Calculated properties

Formula; Symmetry; Case; expt.; Theory; Remark; Result
TiWPd₂Si₄; No. 123; -; -; DFT (PBEsol); -; density of states within about 0.4 eV of the Fermi level 0.498 states/eV per atom
A-type lutetium oxide; -; (0001) surface, film thickness 11.4 Å; bulk Lu2O3 (Ia-3): band gap = 5.5 eV (optical edge); HSE06@PBE; -; calculated smallest direct gap 5.682 eV
MoSeTe; No. 186; Bi_Te defect, sublattice concentration 1/8; -; MACE-MPA-0 (machine-learned potential); doubtful: it includes the strain energy of another functional's geometry; substitution energy 1.09 eV
TaWC; P3m1; (11-20) surface, 6.1 Å film; -; DFT (PBEsol); -; surface energy 3.83 J/m2
CdZnNbVO7; P1; -; -; DFT (PBE); -; energy of formation -2.08 eV/atom
alpha-thorium silicate; -; (100) surface, film thickness 10.7 Å; -; r2SCAN meta-GGA; -; surface energy 0.91 J/m2
HfSnS₄; No. 12; two-dimensional structure, 2-layer stack; -; HSE06 hybrid DFT; doubtful: the k-points may have missed a band edge, or a crossing of bands; electron affinity 6.09 eV
Hf₂ZrC₃; No. 12; -; -; DFT (PBEsol); -; volume 12.4 Å³/atom
ScBi2AlO6; R3; -; -; DFT (PBEsol); -; "shear modulus (Hill average) 61.07 GPa; Young's modulus (Hill average) 156.9 GPa; elastic constant C11 247.5 GPa; elastic constant C12 124.7 GPa"
Si3C2Ge; I-4m2; (100) surface, 9.8 Å film; -; DFT-LDA; doubtful: it includes the strain energy of another functional's geometry; surface energy 1.39 J/m2
ordered Mg₀.₂₅Zn₀.₇₅O; No. 156; (112̄0) surface, film thickness 6.6 Å; -; HSE06@PBE; -; electron affinity 3.96 eV
ordered MnSi₀.₅Ge₀.₅; No. 4; -; -; PET-OMat-S (machine-learned potential); -; energy of formation -0.28 eV/atom
ordered Al₀.₇₅In₀.₂₅; No. 139; neutral V_Al defect (site 1 of 2), simulation box of 36 atoms; -; r2SCAN meta-GGA; -; density of states within about 0.4 eV of the Fermi level 0.422 states/eV per atom
niobium monoxide (NbO); No. 221; (110) surface, film thickness 7.9 Å; -; DFT (PBE); -; density of states within about 0.2 eV of the Fermi level 0.662 states/eV per atom
FeB-type zirconium monosilicide; -; (001) surface, film thickness 5.3 Å; -; DFT (PBEsol); -; surface energy 2.49 J/m2
ordered PbS₀.₁₂₅Se₀.₃₇₅Te₀.₅; No. 12; -; -; r2SCAN meta-GGA; doubtful: it includes the strain energy of another functional's geometry; energy of formation -0.58 eV/atom
Y₃AlO₆; No. 8; (010) surface, film thickness 6.9 Å; -; revPBE; -; calculated band gap 3.40 eV
FeAs2; Pnnm; P substituting for As, 6.25% P; -; DFT (PBE); -; "lattice constant a 5.293 Å; lattice constant b 5.979 Å; lattice constant c 2.883 Å; mean distance from the doped site to its 4 nearest neighbours 2.336 Å; change in volume per atom -1.040 %"
La₅Sb₃; No. 193; neutral V_La defect (5-fold site), in the lanthanum-rich limit, using a cell of 32 atoms; -; PET-OMat-S (machine-learned potential); -; defect formation energy 1.98 eV
gallium(III) selenide (Ga₂Se₃); No. 178; (0001) surface, film thickness 12.8 Å; -; DFT (PBEsol); -; "mean distance to the nearest neighbour 2.399 Å; distance between the film's outermost nuclei 10.29 Å; shortest distance between two atoms 2.361 Å"
NiFe; No. 51; (001) surface, film thickness 8.6 Å; -; PET-OMat-S (machine-learned potential); -; surface energy 2.06 J/m2
211 MAX phase vanadium aluminum carbide; -; -; -; r2SCAN meta-GGA; -; density of states within about 0.2 eV of the Fermi level 0.543 states/eV per atom
antifluorite magnesium stannide; -; (111) surface, film thickness 7.9 Å; -; DFT (PBE); -; electron affinity 3.11 eV
SrHBr; P4/nmm; S substituting for Br, 1 in 16; -; RPBE; -; "net spin moment of the cell 1 μB; largest spin moment on one atom 0.594 μB"